Computed values

- Cd5OSe4 (I-4m2): DFT-HSE06 computed minimum direct energy gap 1.261 eV
- Al3Cd2InO8 (R-3m, no. 166), with the lattice vectors of Zn2InAl3O8: B3PW91 computed minimum direct energy gap 4.626 eV
- Se2Te (C2, no. 5), at 4 GPa: r2SCAN+D3(BJ) computed minimum direct energy gap 0.287 eV
- Cd4MgS2Se3 (Imm2, no. 44), +3% (001) biaxial strain, out-of-plane dimension fixed: DFT-PBEsol computed minimum direct energy gap 0.844 eV
- CdMg5O6 (P2/m, no. 10): DFT-HSE06 computed minimum direct energy gap 4.686 eV
- Rb2Ca2SbBi (P4mm), on the lattice of K2Ca2SbBi: HISS+SOC computed minimum direct energy gap 1.778 eV
- Ba2O6SbY (Fm-3m, no. 225), with the lattice vectors of Ba2ScSbO6: evGW@r2SCAN computed minimum direct energy gap 7.077 eV
- O2Si (P21, no. 4): HISS computed minimum direct energy gap 8.425 eV [expt.: O2Si (P42/mnm): optical gap 8.75 eV (single crystal, 290 K, optical absorption threshold)]
- LaAg2InO4 (P-3m1): DSH computed minimum direct energy gap 3.619 eV
- LiPbRhZr (F-43m, no. 216): DFT-PBEsol computed minimum direct energy gap 1.805 eV
- CMgO3 (P321, no. 150), ε_[0001] = -2%, uniaxial: evGW0@r2SCAN computed minimum direct energy gap 9.064 eV
- N2NaTa (R-3m, no. 166), at 7.5 GPa: SCAN computed minimum direct energy gap 2.200 eV
- Ga5As4Sb (R3m): HSEsol computed minimum direct energy gap 0.341 eV
- I4InLi2Tl (P2/m, no. 10): DFT-HSE06 computed minimum direct energy gap 3.115 eV
- MgS3SeZn3 (P3m1, no. 156), with the lattice vectors of CdZn3S3Se: optB88-vdW+U computed minimum direct energy gap 1.793 eV
- Ca2H8PdPt (C2/m, no. 12): HSE12+SOC computed minimum direct energy gap 2.908 eV
- InAl3P2Sb2 (Cm): evGW@r2SCAN computed minimum direct energy gap 1.951 eV
- Ca2ZnO3 (C2/m): DFT-HSE06 computed minimum direct energy gap 4.825 eV
- Ba2O5Y2 (C2/m, no. 12), ε_[100] = -1.5%, uniaxial: DFT-HSE06 computed minimum direct energy gap 4.476 eV
- Cl2CuNNa4 (Immm, no. 71): DFT-HSE06 computed minimum direct energy gap 2.553 eV
- MgLi2SnSe3Te (Cm): DFT-r2SCAN computed minimum direct energy gap 1.608 eV
- F6KNaTi (P312, no. 149): MS1 computed minimum direct energy gap 5.747 eV
- Cs2Li2O4Sn (C2/m, no. 12): DFT-HSE06 computed minimum direct energy gap 4.493 eV, hole eff. mass (directional harmonic avg.) 1.768 m_0
- O3PbSi (Pm-3m, no. 221), ε_biax = -4.5% in the (001) plane: BLYP computed minimum direct energy gap 2.761 eV
- AgI5Zn2 (P1, no. 1), at 3 GPa: DFT-HSE06 computed minimum direct energy gap 3.178 eV
- CsNaS (P-6m2, no. 187): r2SCAN+D3(BJ) computed minimum direct energy gap 2.427 eV
- AsKLi2 (R3m, no. 160): DFT-HSE06 computed minimum direct energy gap 0.883 eV
- NaRa2O6Br (Fm-3m), -1.5% biaxial strain in the (001) plane, other dimensions held: DFT-HSE06 computed minimum direct energy gap 2.926 eV
- Ag2GeHgTe4 (I-4, no. 82), ε_biax = -1.5% in the (001) plane: DFT-HSE06 computed minimum direct energy gap 0.546 eV, E_strain 1.971 meV atom⁻¹, average in-plane stress (tensile positive) -0.640 GPa
- CuLiNa2O2 (I4/mmm, no. 139): DFT-HSE06 computed minimum direct energy gap 3.526 eV
- OTl (I4/mmm, no. 139), with the lattice vectors of InO: DFT-HSE06 computed minimum direct energy gap 0.175 eV
- Hg2SSe (P-4m2, no. 115): HSE12 computed minimum direct energy gap 0.307 eV